Computed values

Crystal  Space group  Case  experiment  Method  Remark  Valence band maximum below the vacuum level [eV]
ordered Hf$_{0.25}$Zr$_{0.75}$S$_2$  P$\bar{3}$m1  freestanding sheet, number of layers: 1  -  PBE+D3(BJ)  -  6.4
ZrS$_2$ (zirconium(IV) sulfide)  P2$_1$/c  (001)-oriented surface, d$_{slab}$ = 6.2 Å  ZrS2 (P-3m1): ionisation energy 6.9 eV (single crystal, (001) face, photoemission threshold)  PBE  -  6.4
SnPb$_2$Se$_3$  P$\bar{3}$m1  (11$\bar{2}$0)-oriented surface, d$_{slab}$ = 8.5 Å  -  RPBE  -  4.3
InBP2  R3m  (11-20) surface, 3.6 Å film  -  PBEsol  -  5.4
BN (boron nitride)  -  neutral boron vacancy defect in a sheet, biaxial strain ε$_∥$ = +1.6%, cell size 32 atoms  -  PBEsol  -  6.0
ordered Ga$_{0.4}$Al$_{0.6}$P$_{0.4}$As$_{0.6}$  Imm2  (100)-oriented surface, d$_{slab}$ = 5.9 Å  -  PBEsol  -  5.3
SnGeS2  Cm  (010) surface, 4.0 Å film  -  vdW-DF2  -  5.0
scheelite-type zirconium germanate  -  (001)-oriented surface, d$_{slab}$ = 7.9 Å  -  PBE  -  7.5
Ge3Si  P3m1  (11-20) surface, 8.0 Å film, hydrogen-capped  -  HSE06  -  5.1
ordered CdS$_{0.5}$Se$_{0.5}$  R3m  (11$\bar{2}$0)-oriented surface, d$_{slab}$ = 6.3 Å  -  HSE06@PBE  -  6.3
B$_2$O$_3$ (boron trioxide)  R$\bar{3}$c  freestanding sheet, 4-layer slab  -  rev-vdW-DF2  -  7.3
BiSnSbSe$_4$  R3m  freestanding sheet, number of layers: 1  -  rVV10  doubtful  5.7
ZrOSe  P4/nmm  (100)-oriented surface, d$_{slab}$ = 3.6 Å  -  PBE  -  5.6
ordered AgAl$_{0.5}$Ga$_{0.5}$AsI  C2  (100)-oriented surface, d$_{slab}$ = 12.3 Å  -  HSE06@PBE  -  5.4
Ca$_3$BN$_3$  P4/mmm  (110)-oriented surface, d$_{slab}$ = 12.6 Å  -  PBE  -  2.8
wurtzite indium(III) antimonide  -  (10$\bar{1}$0)-oriented surface, d$_{slab}$ = 8.0 Å  InSb (F-43m): ionisation energy 4.8 eV (photoemission threshold)  HSE06  -  4.9